WC predicts that ordered SnS₁.₇₅Se₀.₂₅ (R3m) has a computed band gap of 0.83 eV.

r2SCAN+rVV10 predicts that VSeTe (P3̄m1) (remark: doubtful: it includes the strain energy of another functional's geometry) has a formation energy of -0.60 eV/atom.

GGA-PBEsol predicts that HfSiC₂ (P6₃mc) (same cell size and shape as VSiC₂) has a computed smallest direct gap of 0.220 eV.

r2SCAN+rVV10 predicts that the Al-Cu compound Al₂Cu (P3̄m1) (+2.4% (0001) biaxial strain) (remark: doubtful) has a mean Fermi velocity of 10.23 10⁵ m/s.

r2SCAN meta-GGA gives PbZrO₃ (lead zirconium oxide) (Amm2) (+2% axial strain in the [010] direction) an electron effective mass of 0.36 m_e.

DFT-LDA gives Cr (Im3̄m) a volume of 10.8 Å³/atom. In experiments on Cr (Im-3m), the volume is 11.99 Å³/atom (diffraction).

GGA-PBE predicts that Rb₄CuPBr₃ (P6̄m2) has a lattice constant a of 10.15 Å, a lattice constant c of 4.269 Å, a density of 2.947 g/cm³, a mean distance to the nearest neighbour of 3.141 Å, a shortest distance from Cu to its first shell of neighbours of 2.135 Å and a longest distance from Cu to its first shell of neighbours of 2.135 Å.

SevenNet-0 (machine-learned potential) predicts that thortveitite-type Mn₂P₂O₇ (+1% (100) biaxial strain) has a volume of 12.1 Å³/atom. When unstrained Mn2P2O7 (C2/m) is measured, the volume is 11.45 Å³/atom (diffraction).

PBE+D3(BJ) gives ordered W₀.₂₅Mo₀.₇₅S₂ (Cm) (+1% axial strain in the [001] direction) an energy relative to the unstrained cell of 1.162 meV/atom and a uniaxial stress, positive in tension of 2.145 GPa.

GGA-PBE gives Rb₃NbS₄ (rubidium niobium sulfide) (I4̄2m) (same cell size and shape as Rb₃NbSe₄) a computed smallest direct gap of 2.449 eV.

MACE-MPA-0 (machine-learned potential) gives Hf₂Si₆C₇Ge (P3m1) a volume of 12.9 Å³/atom.

r2SCAN meta-GGA predicts that Sc₄Co₇Ge₆ (scandium cobalt germanide) (Im3̄m) (under uniaxial strain of +1.6% in the [111] direction, other dimensions fixed) has a computed band gap of 0.00 eV.

PBE0 gives wurtzite InN (P6₃mc) a computed smallest direct gap of 1.415 eV. In the lab, it shows a band gap of 0.7 eV (300 K, direct).

PET-OMAD-S+D3(BJ) (machine-learned potential) gives ordered HgS₀.₅Se₀.₅ (P3m1) (remark: without LO-TO splitting) a highest zone-center phonon of 280 cm-1.

rVV10 gives ZnSiN2 (P-6m2) a volume of 12.3 Å³/atom.

GGA-PBE gives TiNbGe2Si2 (F222) a density of states within about 0.2 eV of the Fermi level of 0.288 states/eV per atom.